- Pd₁₂Au₃Bi (P4/mmm): r2SCAN a-axis lattice constant 4.011 angstrom, unit cell dimension c 15.85 angstrom
- orthorhombic vanadium(V) oxide (Pmmn): r2SCAN a-axis lattice constant 3.549 angstrom, unit cell dimension b 11.59 angstrom, unit cell dimension c 4.272 angstrom; vs measured: a = 11.493, b = 3.562, c = 4.369 Å (powder X-ray diffraction, on the paper's own axes)
- SnGeS2Se2 (Cm): HSE06+D3 a-axis lattice constant 13.80 angstrom, unit cell dimension b 3.613 angstrom, unit cell dimension c 6.266 angstrom, volumetric mass density 4.915 g/cm³, mean nearest-neighbour distance 2.493 angstrom, cell angle beta (conventional cell) 116.6 degrees
- Cd2Hg2SSe3 (R3m): r2SCAN a-axis lattice constant 4.315 angstrom, unit cell dimension c 42.27 angstrom
- LaYPd₄Al₂ (P-6m2), zinc substitutional on aluminum, site fraction 1/8: r2SCAN a-axis lattice constant 4.391 angstrom, unit cell dimension c 9.434 angstrom, average distance from the impurity site to the 6 nearest atoms 2.650 angstrom, relative variation of the volume per atom -0.190 %
- BaCuN (P-1), phosphorus substitutional on nitrogen (site 1 of 2), site fraction 1/12: r2SCAN a-axis lattice constant 5.624 angstrom, unit cell dimension b 7.839 angstrom, unit cell dimension c 9.587 angstrom, average distance from the impurity site to the 2 nearest atoms 2.131 angstrom, relative variation of the volume per atom 3.409 %
- ordered Cs₀.₅K₀.₅O (C2/c): r2SCAN a-axis lattice constant 7.218 angstrom, unit cell dimension b 7.383 angstrom, unit cell dimension c 6.942 angstrom
- Al₄P₂AsSb (P3m1): HSE06 a-axis lattice constant 4.017 angstrom, unit cell dimension c 13.25 angstrom, volumetric mass density 3.288 g/cm³, mean nearest-neighbour distance 2.431 angstrom, smallest interatomic separation 2.383 angstrom
- MgRuIrSn (F-43m): r2SCAN a-axis lattice constant 6.292 angstrom
- ordered ZnS₀.₂₅Te₀.₇₅ (P3m1): r2SCAN a-axis lattice constant 4.199 angstrom, unit cell dimension c 13.76 angstrom
- Cu₂SnSSe₂ (Cmc2₁): r2SCAN a-axis lattice constant 11.88 angstrom, unit cell dimension b 6.839 angstrom, unit cell dimension c 6.547 angstrom, volumetric mass density 5.442 g/cm³, mean nearest-neighbour distance 2.363 angstrom, smallest interatomic separation 2.273 angstrom
- In₃AlP₃Sb (Cm), tin substitutional on antimony, site fraction 1/4: r2SCAN a-axis lattice constant 15.60 angstrom, unit cell dimension b 4.186 angstrom, unit cell dimension c 7.314 angstrom, average distance from the impurity site to the 4 nearest atoms 2.700 angstrom, relative variation of the volume per atom 0.057 %
- ordered In₀.₂Al₀.₈N (I-4): r2SCAN a-axis lattice constant 7.082 angstrom, unit cell dimension c 4.501 angstrom
- ordered Mg₀.₅Zn₀.₅O (Pmc2₁): r2SCAN a-axis lattice constant 3.260 angstrom, unit cell dimension b 11.25 angstrom, unit cell dimension c 5.153 angstrom
- HfNb4MoN6 (R3), C substituting for N (site 1 of 2), 1 in 24: r2SCAN a-axis lattice constant 5.157 angstrom, unit cell dimension c 16.72 angstrom, average distance from the impurity site to the 6 nearest atoms 2.203 angstrom, relative variation of the volume per atom 0.144 %
- Cd5Hg2S6Se (Imm2), Ga substituting for Cd (site 3 of 5), 1 in 10: r2SCAN a-axis lattice constant 4.191 angstrom, unit cell dimension b 4.201 angstrom, unit cell dimension c 41.24 angstrom, average distance from the impurity site to the 4 nearest atoms 2.348 angstrom, relative variation of the volume per atom -0.429 %
- delafossite KCeS₂: PBEsol a-axis lattice constant 4.142 angstrom, unit cell dimension c 21.75 angstrom; vs measured: a = 4.223, c = 21.8 Å (α-NaFeO2 type, X-ray diffraction)
- ordered ScAs₀.₅Sb₀.₅ (P4/mmm): r2SCAN a-axis lattice constant 4.023 angstrom, unit cell dimension c 5.696 angstrom, volumetric mass density 5.162 g/cm³, mean nearest-neighbour distance 2.845 angstrom, average distance from As to its 6 nearest neighbors 2.846 angstrom
- Cr₂AgS₄ (I4₁/amd), mercury substitutional on silver, site fraction 1/4: PBEsol a-axis lattice constant 7.092 angstrom, unit cell dimension c 10.01 angstrom, average distance from the impurity site to the 4 nearest atoms 2.468 angstrom, relative variation of the volume per atom 1.395 %
- MgLaNi₂As₂ (C2/m), cadmium substitutional on magnesium, site fraction 1/4: r2SCAN a-axis lattice constant 7.152 angstrom, unit cell dimension b 4.125 angstrom, unit cell dimension c 7.131 angstrom, average distance from the impurity site to the 12 nearest atoms 2.791 angstrom, relative variation of the volume per atom 1.229 %
- 6R-TaS2 (R3m), Lu substituting for Ta (site 1 of 2), 1 in 8: r2SCAN+D3(BJ) a-axis lattice constant 3.397 angstrom, unit cell dimension c 35.64 angstrom, average distance from the impurity site to the 6 nearest atoms 2.559 angstrom, relative variation of the volume per atom 2.951 %
- Sb₄Te₃ (C2/m): r2SCAN+D3(BJ) a-axis lattice constant 7.447 angstrom, unit cell dimension b 4.302 angstrom, unit cell dimension c 28.14 angstrom
- Ag₃Cu₄ (I4/mmm), nickel substitutional on silver (12-fold site), site fraction 1/15: r2SCAN a-axis lattice constant 2.785 angstrom, unit cell dimension c 24.84 angstrom, average distance from the impurity site to the 12 nearest atoms 2.814 angstrom, relative variation of the volume per atom -1.495 %
- Y₂AgNi₃Ge₄ (C222), hafnium substitutional on yttrium, site fraction 1/6: r2SCAN a-axis lattice constant 5.761 angstrom, unit cell dimension b 5.793 angstrom, unit cell dimension c 9.824 angstrom, average distance from the impurity site to the 17 nearest atoms 3.141 angstrom, relative variation of the volume per atom -1.417 %
- Ca₃Zn₈In₃ (C2/m), silicon substitutional on indium (8-fold site), site fraction 1/6: r2SCAN a-axis lattice constant 13.75 angstrom, unit cell dimension b 9.847 angstrom, unit cell dimension c 4.330 angstrom, average distance from the impurity site to the 8 nearest atoms 2.833 angstrom, relative variation of the volume per atom -1.956 %
- ZrTaCoSi₂ (I-4m2), iron substitutional on cobalt, site fraction 1/5: PBEsol a-axis lattice constant 3.768 angstrom, unit cell dimension c 10.94 angstrom, average distance from the impurity site to the 8 nearest atoms 2.563 angstrom, relative variation of the volume per atom 0.064 %
- Ca₂Ru₃O₈ (P1), antimony substitutional on ruthenium (site 2 of 3), site fraction 1/6: r2SCAN a-axis lattice constant 5.014 angstrom, unit cell dimension b 6.213 angstrom, unit cell dimension c 6.357 angstrom, average distance from the impurity site to the 6 nearest atoms 2.007 angstrom, relative variation of the volume per atom 1.283 %
- CuPSe (Pnma), zinc substitutional on copper, site fraction 1/8: r2SCAN a-axis lattice constant 11.50 angstrom, unit cell dimension b 3.855 angstrom, unit cell dimension c 5.307 angstrom, average distance from the impurity site to the 4 nearest atoms 2.433 angstrom, relative variation of the volume per atom 1.360 %
- TiV2Ir (Ama2): r2SCAN a-axis lattice constant 4.819 angstrom, unit cell dimension b 6.835 angstrom, unit cell dimension c 6.843 angstrom, volumetric mass density 10.08 g/cm³, mean nearest-neighbour distance 2.473 angstrom, smallest interatomic separation 2.400 angstrom
- chalcopyrite AGSe (I-42d), tantalum substitutional on silver, site fraction 1/10: r2SCAN a-axis lattice constant 5.971 angstrom, unit cell dimension c 11.27 angstrom, average distance from the impurity site to the 4 nearest atoms 2.484 angstrom, relative variation of the volume per atom 0.959 %
- NiSnSb (R-3m), bismuth substitutional on antimony, site fraction 1/8: PBEsol a-axis lattice constant 4.474 angstrom, unit cell dimension c 21.39 angstrom, average distance from the impurity site to the 4 nearest atoms 2.785 angstrom, relative variation of the volume per atom 0.865 %
- Ti₅RhPd₄ (P4/mmm), scandium substitutional on titanium (site 1 of 3), site fraction 1/20: r2SCAN a-axis lattice constant 2.862 angstrom, unit cell dimension c 18.73 angstrom, average distance from the impurity site to the 12 nearest atoms 2.827 angstrom, relative variation of the volume per atom 0.765 %